DFT results

We ran r²SCAN on AuAg2Bi2 [Cmce] and found that its longest Ag bond length in the first coordination shell is 3.025 angstrom.
When BaPbTi2O6 [Amm2] (-1.5% isotropic strain within the (001) plane) is calculated with PET-OMAD-S+D3(BJ) (machine-learned potential), the energy relative to the unstrained structure is 6.160 meV per atom and the half-trace of the in-plane stress tensor (compression negative) is -5.527 GPa.
We ran revTPSS on BaFe2HfO6 [R32] and found that its net magnetic moment μ is 0.63 μB/atom.
When MgZnO2 [P-4m2] is calculated with SevenNet-0 (machine-learned potential), the V/N is 12.4 A^3/atom.
We ran SevenNet-0 (machine-learned potential) on MnS (manganese sulfide) [Cmc21] (+0.5% uniaxial strain parallel to [001]) (remark: doubtful) and found that its energy relative to the unstrained structure is 0.070 meV per atom and its tension-positive uniaxial stress is 0.204 GPa.
We ran HSE06 on ScPbSbBr2 [P-6m2] and found that its calculated bandgap energy is 1.12 eV.
We ran PBE+D3 on SnCuO2 [P4/nmm] and found that its calculated bandgap energy is 0.00 eV.
When MgGa2SiO6 [P-6m2] is calculated with HSE06, the calculated bandgap energy is 1.83 eV.
We ran vdW-DF-cx on InGa2AlTe4 [P3m1] and found that its V/N is 31.4 A^3/atom.
We ran r2SCAN+rVV10 on IrMoO4 [Cmmm] (remark: not the ground state) and found that its net magnetic moment μ is 0.18 μB/atom.
We ran PBE+D3 on a sheet of CdF2 (+3.2% uniaxial strain along a shortest lattice vector) and found that its EA is 4.97 eV.
We ran PET-OMat-S+D3(BJ) (machine-learned potential) on Y2S2Se [P-3m1] (remark: without LO-TO splitting) and found that its maximum zone-center phonon frequency (no LO-TO splitting) is 305 1/cm.
We ran PET-OMat-S (machine-learned potential) on CaSO4 [F-43m] (at 3 GPa) and found that its V/N is 24.4 A^3/atom. In experiments on CaSO4 (Cmcm) at ambient pressure, the volume is 12.73 Å³/atom (diffraction).
When L12 La3In [Pm-3m] is calculated with PBE, the mass density is 6.740 g/cc, the ⟨d_NN⟩ is 3.591 angstrom, the a-axis lattice constant is 5.078 angstrom and the ⟨d_NN⟩ (La site, 12-fold coordination) is 3.591 angstrom. When it is measured, a = 5.075 Å (ordered Cu3Au type).
We ran PBE on HfCoPtSi2 [I-4m2] and found that its ΔE_f is -0.74 eV per atom.
We ran LDA on InScZnO4 [R3m] and found that its Debye temperature from elastic constants is 459.8 K.
We ran PBE+D3(BJ) on GaSbTe3 [R3m] (constrained to the InSbTe3 lattice) and found that its ⟨d_NN⟩ is 2.950 angstrom and its ⟨d_NN⟩ (Ga site, 6-fold coordination) is 2.950 angstrom.
We ran rev-vdW-DF2 on ZrSn3S4Se4 [P3m1] and found that its a-axis lattice constant is 3.750 angstrom, its c-axis lattice parameter is 24.11 angstrom, its mass density is 5.042 g/cc and its ⟨d_NN⟩ is 2.650 angstrom.
We ran r²SCAN on D019 V3Sn (external pressure of 2 GPa) and found that its D(E) averaged from about 0.2 eV below to about 0.2 eV above E_F is 1.154 states/eV per atom.
We ran GW (G0W0 from PBE) on WMoS4 [P-6m2] (external pressure of 4 GPa) and found that its calculated bandgap energy is 1.00 eV. Experimentally, WMoS4 (alloy, P63/mmc) at ambient pressure has a band gap of 1.4 eV (photoluminescence at ambient conditions).
When SiGe [P1] (external pressure of 5 GPa) is calculated with AM05, the V/N is 18.2 A^3/atom.
When BiSc3O6 [R3] is calculated with r2SCANh, the calculated bandgap energy is 4.10 eV.
When CdSnP2 (cadmium tin phosphide) [P3m1] is calculated with revTPSS, the D(E) averaged from about 0.2 eV below to about 0.2 eV above E_F is 0.135 states/eV per atom.
When orthorhombic zinc silicon nitride (under uniaxial strain of -3% in the [001] direction, other dimensions fixed) is calculated with HSE06, the calculated minimum direct band gap is 5.389 eV.
We ran PBE on WMoS6 [P4/mmm] and found that its ΔE_f is -0.02 eV per atom.
We ran PBE on CuZn3O4 [Pm] and found that its D(E) averaged from about 0.2 eV below to about 0.2 eV above E_F is 0.573 states/eV per atom.
We ran LDA on GeTiO3 [Amm2] and found that its average electron effective mass is 0.93 mₑ.
When Al2SeS [R3m] is calculated with PBE0@PBE, the calculated bandgap energy is 2.63 eV.
We ran PBEsol on VTa2NbSe8 [Pmmm] (remark: doubtful) and found that its largest local spin magnetic moment μ_spin is 0.913 μB.
When LaScGa2O6 [P4/mmm] is calculated with PBEsol (remark: doubtful), the directionally averaged hole effective mass (harmonic mean) is 1.165 mₑ.
We ran PBE0@PBE on chalcopyrite ZnSiP2 [I-42d] and found that its calculated bandgap energy is 2.60 eV. Experiment gives it a band gap of 2.2 eV (approximate value).
When Na9Ga4 [Cmcm] (+1% biaxial strain in the (001) plane) is calculated with MACE-MPA-0 (machine-learned potential), the V/N is 27.0 A^3/atom.